Simulation summary

1. monoclinic Sr$_2$N$_2$Cl (C2/c), under biaxial strain of -3% in the (001) plane, other dimensions fixed: HISS density of states within about 0.2 eV of the Fermi level 0.106 states/eV per atom, energy relative to the unstrained cell 13.31 meV/atom, mean in-plane stress, positive in tension -4.066 GPa
2. trigonal ZnSbP (P3m1), constrained to the HgSbP lattice: HSE06 density of states within about 0.2 eV of the Fermi level 0.163 states/eV per atom, mean Fermi velocity 4.812 10⁵ m/s
3. Al2Se3 (R-3c): r²SCAN formation energy -0.92 eV per atom [observed: Al2Se3 (phase not stated): formation enthalpy -135 kcal/mol (298 K)]
4. trigonal SnPbGe$_2$ (P3m1): AM05 (remark: doubtful: it includes the strain energy of another functional's geometry) formation energy 0.16 eV per atom
5. rhombohedral ordered Mg$_{0.4}$Hg$_{0.6}$Se$_{0.6}$Te$_{0.4}$ (R3m), under biaxial strain of +3% in the (0001) plane, other dimensions fixed: B3PW91 calculated smallest direct gap 0.305 eV
6. HfCuNi (I4mm): r2SCAN+rVV10 formation energy -0.33 eV per atom
7. trigonal CaCo$_2$O$_6$ (P$\bar{3}$1m), under uniaxial strain of +2.25% in the [11$\bar{2}$0] direction: r²SCAN net magnetic moment 0.44 μB per atom
8. rhombohedral ordered Zr$_{0.5}$Ti$_{0.5}$N (R$\bar{3}$m): r²SCAN resistivity from phonons at 300 K (in the basal plane) 20.11 μΩ cm, resistivity from phonons at 300 K (along c) 19.05 μΩ cm, electron-phonon coupling constant λ 0.827, electrons' mean free path at 300 K 3.650 nm
9. monoclinic CuCd$_2$InSe$_4$ (Cm): BEEF-vdW volume 28.4 Å³ per atom
10. rhombohedral In$_5$Ga$_2$P$_5$As$_2$ (R3m): r2SCAN+D3(BJ)-ATM volume 24.6 Å³ per atom
11. CsC4N3 (P-1): PBEsol mean electron effective mass 4.00 electron masses
12. orthorhombic Mo$_3$B$_4$ (Immm): HSE06 bulk modulus 337 GPa
13. rhombohedral CaAl$_2$As$_2$ (R$\bar{3}$m): PBEsol shear modulus (Hill average) 39.90 GPa, Young's modulus (Hill average) 98.49 GPa, elastic constant C11 125.6 GPa, elastic constant C12 29.63 GPa, elastic constant C13 34.32 GPa, elastic constant C33 108.9 GPa
14. WPt5 (P-62m), at 1.5 GPa: r²SCAN (remark: without LO-TO splitting) highest zone-center phonon frequency 186 cm⁻¹
15. trigonal RbMgSbCl$_6$ (P312): DD-r2SCANH calculated band gap 5.80 eV
16. monoclinic AlInGaBAs$_4$ (Pm): MS1 mean electron effective mass 0.20 electron masses
17. Al2S3 (I41md): PBEsol volume 23.6 Å³ per atom
18. BAlPSb (R3m): PBEsol hole mass (harmonic mean over directions) 0.248 m_e, shear modulus (Hill average) 58.27 GPa, Young's modulus (Hill average) 143.9 GPa, elastic constant C11 179.0 GPa, elastic constant C12 46.63 GPa
19. TiSi2-type RuAl$_2$, under uniaxial strain of -0.75% in the [010] direction: r²SCAN energy relative to the unstrained cell 0.784 meV/atom, uniaxial stress, positive in tension -2.465 GPa
20. rhombohedral LiMg$_3$Zn$_6$Al$_2$ (R3m): r2SCAN+D3(BJ) density of states within about 0.4 eV of the Fermi level 0.261 states/eV per atom, energy of mixing from Mg2Zn3Al and Li2Zn3Al in the R-3m structure -10.03 meV/atom
21. hexagonal InTi$_5$ (P$\bar{6}$m2), P = 10 GPa: MACE-MPA-0 (machine-learned potential) (remark: without LO-TO splitting) highest zone-center phonon frequency 245 cm⁻¹
22. tetragonal CaAu$_2$As$_2$ (I4/mmm): MACE-MPA-0 (machine-learned potential) (remark: doubtful: it relaxed to a cell whose proportions differ from the given one's by over 8%) lowest optical phonon at the zone centre (negative if imaginary) -30.69 cm⁻¹
23. V2In (I4/mmm), -1.5% uniaxial strain along [001]: optB88-vdW density of states within about 0.2 eV of the Fermi level 0.748 states/eV per atom, mean Fermi velocity 3.297 10⁵ m/s, energy relative to the unstrained cell 1.742 meV/atom, uniaxial stress, positive in tension -2.333 GPa
24. trigonal RbPtO$_6$I (P312): r2SCAN+D3(BJ)-ATM volume 16.4 Å³ per atom
25. tetragonal KCuO (I4/mmm): HSEsol calculated smallest direct gap 2.883 eV
26. tetragonal ordered Ba$_{0.5}$Ca$_{0.5}$InAlTe$_4$ (P422): r2SCAN+D4 hole mass (harmonic mean over directions) 0.612 m_e, highest zone-centre vibration of the computed cell 324.1 cm⁻¹, energy of mixing from BaInAlTe4 and CaInAlTe4 in the P4/nbm structure 3.091 meV/atom
27. monoclinic Hg$_3$Se$_2$S (Cm): N12 volume 28.3 Å³ per atom
28. monoclinic Ca$_2$AlF$_8$ (C2/m): LDA (remark: doubtful: it includes the strain energy of another functional's geometry) formation energy -3.66 eV per atom
29. Al3GaInN5 (Imm2): PBEsol lowest optical phonon at the zone centre (negative if imaginary) 77.95 cm⁻¹, mean electronic relative permittivity 6.540, long-wavelength refractive index (mean over directions) 2.557
30. trigonal ZnAs$_2$ (P$\bar{3}$m1): PBEsol volume 18.4 Å³ per atom [observed: ZnAs2 (P21/c): volume 23.29 Å³/atom (diffraction)]
31. tetragonal ordered Ta$_4$Al$_{0.5}$Ga$_{0.5}$Ge (P422): r²SCAN formation energy -0.32 eV per atom
32. orthorhombic ordered Ga$_{0.5}$Al$_{0.5}$BN$_2$ (Amm2), (001) in-plane biaxial strain of +0.8%: DD-PBE0 calculated smallest direct gap 4.698 eV